{"compound": "GeSe5SnSr2", "space_group": "#36", "method": "r²SCAN+rVV10", "average Sr Bader charge [e]": 1.52, "average Sn Bader charge [e]": 0.98, "average Ge Bader charge [e]": 0.88, "average Se Bader charge [e]": -0.98}
{"compound": "BaGeSe2", "space_group": "C2/c", "method": "r²SCAN+rVV10", "VB1–VB2 splitting [eV]": 0.12}
{"compound": "La2SnGe", "space_group": "P21/m", "method": "DFT-r2SCAN", "elastic stiffness constant C46 [GPa]": 15.4}
{"compound": "P6TiY5", "space_group": "#12", "method": "DFT-r2SCAN", "CIE L*": 69, "a* coordinate in CIELAB color space": 1, "CIE b*": 1, "chroma (C*ab)": 1}
{"compound": "Ba2SrMoO6", "space_group": "Fm-3m", "method": "DFT-r2SCAN", "formation energy per atom [eV per atom]": -2.85}
{"compound": "CdGeP2 chalcopyrite", "method": "DFT-r2SCAN", "B/G": 1.90, "longitudinal sound velocity vL [km s⁻¹]": 5.25, "transverse sound velocity [km s⁻¹]": 2.92, "Debye sound velocity vD [km s⁻¹]": 3.25, "Debye temperature (ΘD) [K]": 343, "amorphous limit of the lattice thermal conductivity [W/(m K)]": 0.78, "experiment": "Debye temperature 340 K"}
{"compound": "AsB2GeTa4", "space_group": "#187", "method": "DFT-r2SCAN", "computed SOC-corrected band gap [eV]": 0.00}
{"compound": "bromosodalite (Al3BrNa4O12Si3)", "method": "DFT-r2SCAN", "avg. Bader vol. (Na) [Å^3]": 9.5, "avg. Bader vol. (Al) [Å^3]": 3.5, "avg. Bader vol. (Si) [Å^3]": 2.8, "avg. Bader vol. (O) [Å^3]": 19.8, "avg. Bader vol. (Br) [Å^3]": 55.3}
{"compound": "Cu4CoBr6F", "space_group": "Cm", "method": "r²SCAN+U", "V/N [A^3/atom]": 24.1}
{"compound": "H6IrLiSr", "space_group": "#216", "method": "r²SCAN shifted to the HSE06 gap+SOC", "direct absorption edge (α = 10 μm⁻¹) [eV]": 5.69, "direct absorption coefficient at 589 nm [per μm]": 0.00, "ideal solar cell efficiency for a 0.5 μm thick absorber with direct absorption only [%]": 0.0}
{"compound": "La6OP3S2", "space_group": "#12", "method": "r²SCAN+rVV10", "La–O nearest-neighbor distance [angstrom]": 2.76, "La–P nearest-neighbor distance [angstrom]": 2.90, "La–S nearest-neighbor distance [angstrom]": 2.93}
{"compound": "NbTe3", "space_group": "P21/m", "method": "r²SCAN+rVV10", "V/N [A^3/atom]": 27.4}
{"compound": "AgAl2Y5", "space_group": "#140", "method": "DFT-r2SCAN", "EFG tensor eigenvalue Vzz for Ag [×10²¹ V/m²]": -2.50, "EFG asymmetry parameter η at the Ag site": 0.00, "EFG tensor eigenvalue Vzz for Al [×10²¹ V/m²]": 0.71, "EFG asymmetry parameter η at the Al site": 0.85, "Al quadrupolar coupling magnitude [MHz]": 2.50, "frequency of the uppermost Al NQR line [MHz]": 0.678}
{"compound": "CuNaNpSe3", "space_group": "#63", "method": "r²SCAN shifted to the HSE06 gap", "static refractive index n(0)": 2.67, "high-frequency relative permittivity": 7.11, "refractive index n (λ = 589 nm)": 3.29, "long-wavelength birefringence": 0.356, "birefringence Δn at 589 nm": 0.736, "direct absorption edge (α = 1 μm⁻¹) [eV]": 1.90}
{"compound": "V6CrGe", "space_group": "Amm2", "method": "DFT-r2SCAN", "bare conduction-electron plasma energy Ep [eV]": 3.54, "minimum unscreened plasma energy over polarizations [eV]": 2.87, "lowest plasmon energy ħω_pl [eV]": 17.47, "αs (opaque sample) [%]": 38, "T_lum (film thickness 10 nm) [%]": 18, "hyperbolic bandwidth [eV]": 0.00}
{"compound": "InI2F", "space_group": "Immm", "method": "r²SCAN+rVV10 shifted to the HSE06 gap", "computed absorption onset energy minus bandgap [eV]": 0.69, "direct absorption edge (α = 10 μm⁻¹) [eV]": 3.41, "direct absorption coefficient at 589 nm [per μm]": 0.00, "ideal solar cell efficiency for a 0.5 μm thick absorber with direct absorption only [%]": 6.4}
{"compound": "MoSi", "space_group": "#129", "method": "DFT-r2SCAN", "V/N [A^3/atom]": 13.9}
{"compound": "Co2VZn", "space_group": "#123", "method": "DFT-r2SCAN", "N_3d(EF) of V in states/(eV·V atom)": 1.07, "N_3d(EF) of Co in states/(eV·Co atom)": 0.50, "N_3d(EF) of Zn in states/(eV·Zn atom)": 0.012}
{"compound": "Hf6Rh5V", "space_group": "#59", "method": "DFT-r2SCAN", "Hf–Rh nearest-neighbor distance [angstrom]": 2.65, "Hf–V nearest-neighbor distance [angstrom]": 2.84}
{"compound": "Co2Ti3W", "space_group": "#123", "method": "DFT-r2SCAN", "ε1 at 633 nm": 5.4, "absorptive part ε2 of the complex permittivity for 633 nm light": 22}
{"compound": "Si3Sr3Zn2", "space_group": "#63", "method": "DFT-r2SCAN", "resistivity × MFP, worst axis [×10⁻¹⁶ Ω m²]": 51.2}
{"compound": "Cs2NiS4Ta", "space_group": "#70", "method": "r²SCAN+rVV10", "avg. Bader vol. (Cs) [Å^3]": 37.8, "avg. Bader vol. (Ni) [Å^3]": 13.4, "avg. Bader vol. (Ta) [Å^3]": 14.6, "avg. Bader vol. (S) [Å^3]": 33.2}
{"compound": "Ga6NZr10", "space_group": "#162", "method": "DFT-r2SCAN", "mean imaginary dielectric constant ε₂ due to interband transitions at wavelengths of 800 to 2500 nm": 32}
{"compound": "GeAtBr", "space_group": "P3m1", "method": "r²SCAN+rVV10", "me* [m0]": 0.26}